1. tetragonal Pd6Cu7 (I4/mmm): r²SCAN ΔE_f -0.1 eV per atom
2. triclinic LiAg7Cd4Ge4S16 (P1): r²SCANh mass per unit volume 4.59 g/cc, E_compound − E_competing phases 4 meV atom⁻¹
3. orthorhombic dinickel silicide (Pnma): r²SCAN RMS Fermi velocity v_F,rms 3.97 10⁵ m/s, ω_p (E ∥ a) 4.47 eV, ħω_p,b 4.50 eV, ħω_p,c 4.16 eV
4. Tm4Ir7Ge6 (Im-3m): r²SCAN rigidity modulus 110 GPa, tensile modulus 274 GPa
5. orthorhombic LaAsS (Pnma): r²SCAN+rVV10 rigidity modulus 46 GPa, tensile modulus 115 GPa
6. rocksalt lutetium bismuthide (Fm-3m): r²SCAN+rVV10 γ (most stable face and termination) 0.70 J/m^2, WF of the most easily formed facet in its most stable termination 4.06 eV
7. cubic Nd3BiO6 (Ia-3): r²SCAN volume per atom 17 Å^3/atom
8. monoclinic Lu7Y8ScO16(O2)8 (Cm): r²SCAN ΔE_f -3.2 eV per atom
9. orthorhombic Cd2ZnSe3 (Imm2): G0W0 with spin-orbit coupling calculated electronic band gap 1.8 eV; vs expt.: Cd2ZnSe3 (alloy, P63mc): band gap 1.99 eV (295 K, photoluminescence)
10. cubic Ho2MgTe4 (Fd-3m), temperature: 300: Boltzmann equation in r²SCAN isotropic average of the lattice thermal conductivity tensor at 300 K (Boltzmann transport, r2SCAN meta-GGA) 3.30 W/m·K, smallest principal value of the lattice thermal conductivity tensor at 300 K from the Boltzmann transport equation with r²SCAN 3.30 W/m·K, r2SCAN Boltzmann-transport lattice thermal conductivity anisotropy (highest/lowest direction) at 300 K 1.00, average relative linewidth ⟨Γ/ω⟩ at 300 K from the r2SCAN phonon Boltzmann equation 1.47 %, relative coherence contribution to the lattice thermal conductivity at 300 K (BTE, r2SCAN) 3.45 %
11. monoclinic GeSiSe3 (P21/c): r²SCAN+D4 net magnetization 0.0 Bohr magnetons per atom
12. orthorhombic Sr3EuO4 (Cmmm): r²SCAN+rVV10 calculated electronic band gap 0.0 eV